CaWN2 (space group P63/mmc)
functional: r2SCAN, quasi-harmonic to first order
mean linear thermal expansion coefficient at 300 K from r2SCAN: 5.1 10⁻⁶/K
mean αL (r²SCAN, 300–1000 K): 6.4 10⁻⁶/K
average Grüneisen parameter at 300 K (r2SCAN): 1.42
isochoric temperature derivative of pressure at 300 K from r2SCAN: 3.75 MPa/K

trigonal BeMoO₄ (space group P3₁21)
functional: r2SCAN, quasi-harmonic to first order
mean linear thermal expansion coefficient at 300 K from r2SCAN: 16.5 10⁻⁶/K
mean αL (r²SCAN, 300–1000 K): 19.1 10⁻⁶/K
average Grüneisen parameter at 300 K (r2SCAN): 0.39
isochoric temperature derivative of pressure at 300 K from r2SCAN: 0.74 MPa/K

RhBO3 (space group R-3c)
functional: r2SCAN, quasi-harmonic to first order
mean linear thermal expansion coefficient at 300 K from r2SCAN: 4.2 10⁻⁶/K
mean αL (r²SCAN, 300–1000 K): 5.8 10⁻⁶/K
average Grüneisen parameter at 300 K (r2SCAN): 1.00
isochoric temperature derivative of pressure at 300 K from r2SCAN: 2.70 MPa/K

orthorhombic Ti₅B₆ (space group Cmmm)
functional: r2SCAN, quasi-harmonic to first order
mean linear thermal expansion coefficient at 300 K from r2SCAN: 5.8 10⁻⁶/K
mean αL (r²SCAN, 300–1000 K): 7.5 10⁻⁶/K
average Grüneisen parameter at 300 K (r2SCAN): 1.34
isochoric temperature derivative of pressure at 300 K from r2SCAN: 3.79 MPa/K

orthorhombic Gd₃ScO₆ (space group Cmc2₁)
functional: r2SCAN, quasi-harmonic to first order
mean linear thermal expansion coefficient at 300 K from r2SCAN: 8.8 10⁻⁶/K
mean αL (r²SCAN, 300–1000 K): 9.9 10⁻⁶/K
average Grüneisen parameter at 300 K (r2SCAN): 1.52
isochoric temperature derivative of pressure at 300 K from r2SCAN: 3.65 MPa/K

L12 Fe₃Ga
functional: r2SCAN, quasi-harmonic to first order
mean linear thermal expansion coefficient at 300 K from r2SCAN: 12.6 10⁻⁶/K
mean αL (r²SCAN, 300–1000 K): 13.8 10⁻⁶/K
average Grüneisen parameter at 300 K (r2SCAN): 1.93
isochoric temperature derivative of pressure at 300 K from r2SCAN: 6.14 MPa/K

monoclinic AlNbO4 (space group C2/m)
functional: r2SCAN, quasi-harmonic to first order
mean linear thermal expansion coefficient at 300 K from r2SCAN: 3.4 10⁻⁶/K
mean αL (r²SCAN, 300–1000 K): 4.8 10⁻⁶/K
average Grüneisen parameter at 300 K (r2SCAN): 0.78
isochoric temperature derivative of pressure at 300 K from r2SCAN: 1.92 MPa/K
r2SCAN a-axis CTE at 300 K: 3.1 10⁻⁶/K
linear thermal expansion coefficient along the b axis at 300 K (r2SCAN): 2.5 10⁻⁶/K

Hf3ZrNb2Al2 (space group Pm)
functional: r2SCAN, quasi-harmonic to first order
mean linear thermal expansion coefficient at 300 K from r2SCAN: 7.8 10⁻⁶/K
average Grüneisen parameter at 300 K (r2SCAN): 1.40
isochoric temperature derivative of pressure at 300 K from r2SCAN: 2.87 MPa/K
r2SCAN a-axis CTE at 300 K: 11.5 10⁻⁶/K
linear thermal expansion coefficient along the b axis at 300 K (r2SCAN): 2.5 10⁻⁶/K
r²SCAN linear thermal expansion coefficient αc at 300 K: 9.2 10⁻⁶/K

monoclinic Sc₄SnS₈ (space group C2/m)
functional: r2SCAN, quasi-harmonic to first order
mean linear thermal expansion coefficient at 300 K from r2SCAN: 9.7 10⁻⁶/K
mean αL (r²SCAN, 300–1000 K): 10.4 10⁻⁶/K
average Grüneisen parameter at 300 K (r2SCAN): 0.86
isochoric temperature derivative of pressure at 300 K from r2SCAN: 1.42 MPa/K

TbNbO4 (space group I41/amd)
functional: r2SCAN, quasi-harmonic to first order
mean linear thermal expansion coefficient at 300 K from r2SCAN: 3.2 10⁻⁶/K
mean αL (r²SCAN, 300–1000 K): 4.1 10⁻⁶/K
average Grüneisen parameter at 300 K (r2SCAN): 0.60
isochoric temperature derivative of pressure at 300 K from r2SCAN: 1.32 MPa/K
r2SCAN a-axis CTE at 300 K: -0.9 10⁻⁶/K
linear thermal expansion coefficient along the b axis at 300 K (r2SCAN): -0.9 10⁻⁶/K

rhombohedral Cr₂ZrVO₆ (space group R3)
functional: r2SCAN, quasi-harmonic to first order
mean linear thermal expansion coefficient at 300 K from r2SCAN: 4.8 10⁻⁶/K
mean αL (r²SCAN, 300–1000 K): 6.3 10⁻⁶/K
average Grüneisen parameter at 300 K (r2SCAN): 1.01
isochoric temperature derivative of pressure at 300 K from r2SCAN: 2.93 MPa/K

NaC3 (space group P-3m1)
functional: r2SCAN+rVV10, quasi-harmonic to first order
mean linear thermal expansion coefficient at 300 K from r2SCAN: 21.9 10⁻⁶/K
average Grüneisen parameter at 300 K (r2SCAN): 1.25
isochoric temperature derivative of pressure at 300 K from r2SCAN: 1.78 MPa/K

CoO2 (space group Pnma)
functional: r2SCAN, quasi-harmonic to first order
mean linear thermal expansion coefficient at 300 K from r2SCAN: 6.0 10⁻⁶/K
mean αL (r²SCAN, 300–1000 K): 8.1 10⁻⁶/K
average Grüneisen parameter at 300 K (r2SCAN): 0.74
isochoric temperature derivative of pressure at 300 K from r2SCAN: 2.21 MPa/K

orthorhombic LiTi₂N₃ (space group Immm)
functional: r2SCAN, quasi-harmonic to first order
mean linear thermal expansion coefficient at 300 K from r2SCAN: 13.4 10⁻⁶/K
mean αL (r²SCAN, 300–1000 K): 15.3 10⁻⁶/K
average Grüneisen parameter at 300 K (r2SCAN): 2.62
isochoric temperature derivative of pressure at 300 K from r2SCAN: 8.40 MPa/K

cubic perovskite CsMgF₃
functional: r2SCAN, quasi-harmonic to first order
mean linear thermal expansion coefficient at 300 K from r2SCAN: 21.9 10⁻⁶/K
average Grüneisen parameter at 300 K (r2SCAN): 1.83
isochoric temperature derivative of pressure at 300 K from r2SCAN: 4.57 MPa/K

trigonal Sr₄Re₆O₁₉ (space group P3̄m1)
functional: r2SCAN, quasi-harmonic to first order
mean linear thermal expansion coefficient at 300 K from r2SCAN: 4.2 10⁻⁶/K
mean αL (r²SCAN, 300–1000 K): 5.3 10⁻⁶/K
average Grüneisen parameter at 300 K (r2SCAN): 0.83
isochoric temperature derivative of pressure at 300 K from r2SCAN: 1.89 MPa/K

Sc8O (space group P-3m1)
functional: r2SCAN, quasi-harmonic to first order
mean linear thermal expansion coefficient at 300 K from r2SCAN: 11.1 10⁻⁶/K
mean αL (r²SCAN, 300–1000 K): 12.2 10⁻⁶/K
average Grüneisen parameter at 300 K (r2SCAN): 1.23
isochoric temperature derivative of pressure at 300 K from r2SCAN: 2.21 MPa/K

triclinic Ga₃Si₆P₃N₁₆ (space group P1)
functional: r2SCAN, quasi-harmonic to first order
mean linear thermal expansion coefficient at 300 K from r2SCAN: 1.6 10⁻⁶/K
mean αL (r²SCAN, 300–1000 K): 3.1 10⁻⁶/K
average Grüneisen parameter at 300 K (r2SCAN): 0.48
isochoric temperature derivative of pressure at 300 K from r2SCAN: 1.03 MPa/K
r2SCAN a-axis CTE at 300 K: 1.4 10⁻⁶/K
linear thermal expansion coefficient along the b axis at 300 K (r2SCAN): 1.3 10⁻⁶/K

MnCrSe2 (space group C2/m)
functional: r2SCAN, quasi-harmonic to first order
mean linear thermal expansion coefficient at 300 K from r2SCAN: 17.9 10⁻⁶/K
mean αL (r²SCAN, 300–1000 K): 17.7 10⁻⁶/K
average Grüneisen parameter at 300 K (r2SCAN): 1.49
isochoric temperature derivative of pressure at 300 K from r2SCAN: 2.99 MPa/K

hexagonal CaZrO₂ (space group P6₃/mmc)
functional: r2SCAN, quasi-harmonic to first order
mean linear thermal expansion coefficient at 300 K from r2SCAN: 8.6 10⁻⁶/K
mean αL (r²SCAN, 300–1000 K): 9.9 10⁻⁶/K
average Grüneisen parameter at 300 K (r2SCAN): 1.61
isochoric temperature derivative of pressure at 300 K from r2SCAN: 4.29 MPa/K

orthorhombic ZrSn₂O₆ (space group Pbcn)
functional: r2SCAN, quasi-harmonic to first order
mean linear thermal expansion coefficient at 300 K from r2SCAN: 3.3 10⁻⁶/K
mean αL (r²SCAN, 300–1000 K): 4.6 10⁻⁶/K
average Grüneisen parameter at 300 K (r2SCAN): 0.71
isochoric temperature derivative of pressure at 300 K from r2SCAN: 1.83 MPa/K

ScSnSbO6 (space group Cmmm)
functional: r2SCAN, quasi-harmonic to first order
mean linear thermal expansion coefficient at 300 K from r2SCAN: 3.9 10⁻⁶/K
mean αL (r²SCAN, 300–1000 K): 5.2 10⁻⁶/K
average Grüneisen parameter at 300 K (r2SCAN): 0.84
isochoric temperature derivative of pressure at 300 K from r2SCAN: 2.14 MPa/K

Ba2In2O4(O2) (space group Amm2)
functional: r2SCAN, quasi-harmonic to first order
mean linear thermal expansion coefficient at 300 K from r2SCAN: 12.8 10⁻⁶/K
mean αL (r²SCAN, 300–1000 K): 13.8 10⁻⁶/K
average Grüneisen parameter at 300 K (r2SCAN): 1.74
isochoric temperature derivative of pressure at 300 K from r2SCAN: 3.96 MPa/K

spinel Mg₂SiO₄
functional: r2SCAN, quasi-harmonic to first order
mean linear thermal expansion coefficient at 300 K from r2SCAN: 6.6 10⁻⁶/K
mean αL (r²SCAN, 300–1000 K): 8.6 10⁻⁶/K
average Grüneisen parameter at 300 K (r2SCAN): 1.27
isochoric temperature derivative of pressure at 300 K from r2SCAN: 3.67 MPa/K
measured: linear thermal expansion coefficient 10.2 10⁻⁶/K (293 to 973 K, X-ray powder diffraction), Grüneisen parameter 1.2 (spinel, thermal gamma from thermochemical data)